First-principles data

Within rVV10, triclinic C$_6$H$_6$N$_2$O$_2$Te (space group #2) ((001) biaxial strain, ε = -2%) is found to have a mean atomic volume of 11.2 A^3/atom.

SrTaNO2 (space group Ima2) (-3% biaxial strain in the (001) plane) was studied in PBEsol, where its strain energy per atom equals 33.47 meV atom⁻¹ and its direction-averaged in-plane stress σ$_{ip}$ (positive for tension) equals -13.27 GPa.

Within PET-MAD-S 1.6+D3(BJ) (machine-learned potential), rhombohedral RaSnCl$_6$ (space group #148) (remark: without LO-TO splitting) is found to have an ω$_{max}$(Γ) of 294 cm^-1.

Within PBEsol, monoclinic SrMg$_2$NiF$_8$ (space group #10) is found to have a mean atomic volume of 12.8 A^3/atom.

hexagonal Ag$_2$PbSnO$_4$ (space group #187) (P = 3 GPa) was studied in r2SCAN, where its mean atomic volume equals 16.3 A^3/atom.

orthorhombic WNi$_2$ (space group #63) ((001) biaxial strain, ε = +2%) was studied in MACE-MPA-0 (machine-learned potential), where its strain energy per atom equals 13.21 meV atom⁻¹ and its direction-averaged in-plane stress σ$_{ip}$ (positive for tension) equals 8.213 GPa.

rhombohedral Sr$_2$BiSbO$_6$ (space group #148) (P = 8 GPa) was studied in HSE06, where its dilatation ΔV/V equals -5.242 %.

Within AM05, Cd2HgZn2Te5 (space group I-4m2) is found to have a hole effective mass (harmonic mean over directions) of 0.121 m_0.

Measurements on AgAlS2 (I-42d) at ambient pressure find a volume of 20.80 Å³/atom (diffraction). chalcopyrite silver aluminium sulfide (space group #122) (P = 2 GPa) was studied in r2SCAN, where its mean atomic volume equals 20.6 A^3/atom.

Within PET-OMat-S (machine-learned potential), rhombohedral Ag$_4$Sn (space group #166) is found to have a G$_{Hill}$ of 13.11 GPa, an aggregate Young's modulus Y (VRH) of 37.11 GPa, a C$_{11}$ of 94.23 GPa, a C$_{12}$ of 75.63 GPa, a C$_{13}$ of 48.10 GPa and a C$_{33}$ of 128.5 GPa.

Ta2V2CrRh (space group P2/m) was studied in HSE06, where its computed E$_{gap}$ equals 0.00 eV.

Experimentally, unstrained K2Ti4O9 (C2/m) has a band gap of 3.54 eV (optical absorption edge). monoclinic potassium tetratitanate (space group #12) (ε = +2.4% along [010], all other strain components zero) was studied in DD-RSH-CAM, where its computed minimum direct energy gap equals 6.650 eV.